First-principles data

Within GGA-PBEsol, K2CdBr2Cl2 (C2/m) ((001) in-plane biaxial strain of -2.25%) is found to have a volume of 29.1 Å³ per atom.
Within vdW-DF3-opt1, SnGeBi2Te5 (R3m) (+2.4% uniaxial deformation along [1-100]) is found to have a volume of 32.7 Å³ per atom.
KMg4Sb3 (R-3m) ((0001) in-plane biaxial strain of +2%) was studied in r²SCAN, where its volume equals 31.4 Å³ per atom.
LaScCu2O2Te2 (P4mm) was studied in SevenNet-l3i5 (machine-learned potential), where its volume equals 19.2 Å³ per atom.
ScPdCuGe2 (I-4m2) (-1.2% biaxial strain in the (001) plane) was studied in HSE06, where its volume equals 16.3 Å³ per atom.
Within GGA-PBEsol, Hg3Se2Te (Imm2) is found to have a volume of 30.6 Å³ per atom.
Within GGA-PBEsol, L21 HfNi2Al is found to have a volume of 13.7 Å³ per atom.
RuCuAl2 (Cmme) was studied in r²SCAN, where its volume equals 13.2 Å³ per atom.
Within SG4, CsRbBr2 (R-3m) (at 3 GPa) is found to have a volume of 37.7 Å³ per atom.
Within HSE06, Ag2ScGaSe4 (I-4) is found to have a volume of 26.5 Å³ per atom.
TiNbWAl (P4mm) (under 7.5 GPa) was studied in GGA-PBEsol, where its volume equals 15.5 Å³ per atom.
Within GGA-PBEsol, BAl4As4Sb (I-4m2) is found to have a volume of 22.0 Å³ per atom.
CuGaSSe (I212121) was studied in r2SCAN+D4, where its volume equals 19.9 Å³ per atom.
Within GGA-PBEsol, Co2PdPtNi8 (C2/m) (remark: doubtful: it relaxed to a cell whose proportions differ from the given one's by over 8%) is found to have a volume of 11.2 Å³ per atom.
Within PET-OMAD-S (machine-learned potential), NaBa4CuC2O10 (I-42m) (under 3 GPa) is found to have a volume of 13.8 Å³ per atom.
Within GGA-PBEsol, FrPtF6 (R-3m) ((0001) in-plane biaxial strain of +1%) (remark: doubtful: two programs disagree under PBEsol) is found to have a volume of 19.6 Å³ per atom.
post-perovskite MgGeO3 (Cmcm) (+1.5% uniaxial strain along [010]) was studied in rigid-ion Morse (force field), where its volume equals 9.5 Å³ per atom. When unstrained MgGeO3 (C2/c) is measured, the volume is 10.88 Å³/atom (293 K, diffraction).
Within LDA, Mg2Zn2STe3 (Pmm2) (+3% uniaxial deformation along [100]) is found to have a volume of 27.7 Å³ per atom.
ZrTe (P4/nmm) (+2.4% biaxial strain in the (001) plane) was studied in vdW-DF3-opt1, where its volume equals 25.0 Å³ per atom. When unstrained ZrTe (P-6m2) is measured, the volume is 23.68 Å³/atom (diffraction).
Within r²SCAN, Ti3NbC4 (R-3m) is found to have a volume of 10.4 Å³ per atom.
BaVNiP2 (I-4m2) was studied in SevenNet-0 (machine-learned potential), where its volume equals 19.3 Å³ per atom.
Within HSE06, FrInTe2 (P63/mmc) is found to have a volume of 38.5 Å³ per atom.
Within HSE06+D3(BJ), Sn2NbTe2 (I4/mmm) is found to have a volume of 23.0 Å³ per atom.
Within HSE06, Y4ZrScZn6 (C2/m) is found to have a volume of 21.6 Å³ per atom.